γ-H2CdO2, (001)-plane biaxial strain: +2% by r²SCAN (remark: without LO-TO splitting) → highest zone-center phonon 3768 cm⁻¹; vs measured: unstrained H2CdO2 (P-3m1): highest zone-centre phonon = 3607 cm⁻¹ (powder, infrared absorption)
Ti4SnGeAs2Te4 (I-42m) by r2SCAN+D3(BJ) (remark: doubtful: the cell and its end members may not have kept one structure) → energy of mixing from Ti2GeAsTe2 and Ti2SnAsTe2 in the P-4m2 structure 21.94 meV/atom